Simulation summary

HSE run on rhombohedral ordered Ga0.5Al0.5P [No. 160], Sn_P defect (next to 3 Al and 1 Ga), in-plane biaxial strain of +4.5%, (0001) orientation (pseudocubic {111}), 1-in-14 substitution finished: calculated E_gap (HOMO-LUMO) = 0.460 eV, cell spin magnetic moment = 0.981 μ_B, highest spin moment of any atom = 0.309 μ_B
r2SCAN0 run on SnGe2Si3N8 [C2], neutral Ge vacancy, 28-atom cell finished: calculated E_gap (HOMO-LUMO) = 2.814 eV, cell spin magnetic moment = 4 μ_B, highest spin moment of any atom = 0.600 μ_B
GGA-PBEsol run on monoclinic ordered Sn0.2Si0.3Ge0.5 [No. 5], V_Si^0 defect (site 2 of 2), cell size N_atoms = 30 finished: calculated E_gap (HOMO-LUMO) = 0.000 eV
GGA-PBEsol run on rhombohedral germanium monosulfide [No. 160], Sb_Ge defect, with 25% antimony finished: calculated E_gap (HOMO-LUMO) = 0.000 eV, calculated largest spacing between adjacent energy levels near the Fermi level = 0.208 eV [measured: undoped GeS (orthorhombic layered, Pnma): band gap 1.69 eV (80 K, optical absorption)]
r²SCAN run on RbZn4As3 [P4/mmm], Ga substituting for Zn, 12.5% Ga finished: calculated E_gap (HOMO-LUMO) = 0.000 eV
GGA-PBEsol run on HfNBr, Se substituting for Br in a sheet, 1 in 8 finished: calculated E_gap (HOMO-LUMO) = 0.000 eV
HSE03 run on orthorhombic ordered Cd0.5Hg0.5S0.5Se0.5 [No. 25] finished: calculated E_gap (HOMO-LUMO) = 0.590 eV
GGA-PBE run on orthorhombic AgLi2Sb [No. 63], Ge_Sb defect, site fraction 1/8 (remark: doubtful: the moment doesn't fit the electron count, so bands are partly filled on this k-mesh) finished: calculated E_gap (HOMO-LUMO) = 0.000 eV
GGA-PBEsol run on In7As6Sb [R3m] finished: calculated E_gap (HOMO-LUMO) = 0.000 eV
HSE06@PBE run on triclinic S7Se2 [No. 1], As_Se defect (site 2 of 2), with 12.5% arsenic finished: calculated E_gap (HOMO-LUMO) = 1.159 eV, cell spin magnetic moment = 1 μ_B, highest spin moment of any atom = 0.235 μ_B
GFN1-xTB (tight binding) run on rhombohedral Ge5Si9 [No. 160], Sb_Si defect (site 6 of 9), with 11.1% antimony finished: calculated E_gap (HOMO-LUMO) = 0.000 eV
vdW-DF-C09 run on rhombohedral BiSbSnTe4 [No. 160], Sn_Bi^0 defect, cell size N_atoms = 28 finished: calculated E_gap (HOMO-LUMO) = 0.000 eV
GGA-PBEsol run on tetragonal ordered SrHf0.5Ti0.5O3 [No. 87], V_O^0 defect (4-fold site), cell size N_atoms = 30 finished: calculated E_gap (HOMO-LUMO) = 0.000 eV
GGA-PBE run on trigonal In2NP [No. 156], O_N defect, site fraction 1/9 finished: calculated E_gap (HOMO-LUMO) = 0.000 eV
DFT-LDA run on cubic antiperovskite Ba3BiN, C_N defect, with 25% carbon (remark: doubtful: the moment doesn't fit the electron count, so bands are partly filled on this k-mesh) finished: calculated E_gap (HOMO-LUMO) = 0.000 eV
HSE06+D3(BJ) run on trigonal ordered Cd0.5Zn0.5S0.75Te0.25 [No. 156], Sb_Te defect, site fraction 1/4 finished: calculated E_gap (HOMO-LUMO) = 0.000 eV
PBE+D3(BJ) run on 2H-tungsten diselenide, Sb_W defect, site fraction 1/8 finished: calculated E_gap (HOMO-LUMO) = 0.000 eV
GGA-PBEsol run on stannite Cu2HgGeS4 [I-42m], Ag substituting for Cu, 1 in 8 finished: calculated E_gap (HOMO-LUMO) = 0.029 eV
GGA-PBE run on trigonal Ce2S2Te [No. 164], V_Te^0 defect, cell size N_atoms = 30 finished: calculated E_gap (HOMO-LUMO) = 0.000 eV
HSE run on rhombohedral Bi2FeLaO6 [No. 146], V_Bi^0 defect (3-fold site), cell size N_atoms = 30 finished: calculated E_gap (HOMO-LUMO) = 0.412 eV, cell spin magnetic moment = 6 μ_B, highest spin moment of any atom = 2.757 μ_B
GGA-PBE run on hexagonal-diamond germanium [No. 194], ε_biaxial = +2.4%, strain plane (0001) finished: calculated E_gap (HOMO-LUMO) = 0.000 eV
r²SCAN run on monoclinic ordered CoGe0.5Si0.5 [No. 4], V_Co^0 defect (next to 6 Co, 3 Ge and 4 Si), cell size N_atoms = 32 finished: calculated E_gap (HOMO-LUMO) = 0.000 eV
GGA-PBEsol run on rhombohedral ordered Ge0.25Si0.75 [No. 160], V_Si^0 defect (next to 1 Ge and 3 Si), cell size N_atoms = 28 (remark: doubtful: the moment doesn't fit the electron count, so bands are partly filled on this k-mesh) finished: calculated E_gap (HOMO-LUMO) = 0.000 eV
HSE run on monoclinic Ba2O9SrTi3 [No. 6], N_O defect (site 1 of 9), with 11.1% nitrogen finished: calculated E_gap (HOMO-LUMO) = 0.489 eV, cell spin magnetic moment = 1 μ_B, highest spin moment of any atom = 0.562 μ_B
PBEsol0 run on H4PF [P63mc], O substituting for F, 1 in 6 finished: calculated E_gap (HOMO-LUMO) = 3.796 eV, cell spin magnetic moment = 1 μ_B, highest spin moment of any atom = 0.404 μ_B
PBEsol+D3(BJ) run on GeSSe [P3m1] finished: calculated E_gap (HOMO-LUMO) = 0.000 eV
HSE run on ZnWO4 [P2/c], Cu substituting for Zn, 1 in 4 finished: calculated E_gap (HOMO-LUMO) = 2.952 eV, cell spin magnetic moment = 1 μ_B, highest spin moment of any atom = 0.798 μ_B
PBE+D3(BJ) run on trigonal Bi5SbSeTe5 [No. 156], V_Te^0 defect (site 1 of 5), cell size N_atoms = 36 finished: calculated E_gap (HOMO-LUMO) = 0.017 eV
PBE+D3(BJ) run on rhombohedral ordered In0.5Ga0.5As0.25P0.75 [No. 160], V_In^0 defect (next to 1 As and 3 P), cell size N_atoms = 32 (remark: doubtful: the moment doesn't fit the electron count, so bands are partly filled on this k-mesh) finished: calculated E_gap (HOMO-LUMO) = 0.000 eV
HSE run on trigonal ordered Ge0.75Si0.25 [No. 164], P_Si defect, site fraction 1/8 finished: calculated E_gap (HOMO-LUMO) = 0.000 eV
DFT-LDA run on orthorhombic HfS4Sn [No. 74], I_S defect (next to 1 Hf and 2 Sn), site fraction 1/16 finished: calculated E_gap (HOMO-LUMO) = 0.000 eV
HSE run on La2Ti2O7 [Cmc21], V substituting for Ti (site 2 of 2), 1 in 8 finished: calculated E_gap (HOMO-LUMO) = 3.163 eV, cell spin magnetic moment = 1 μ_B, highest spin moment of any atom = 0.711 μ_B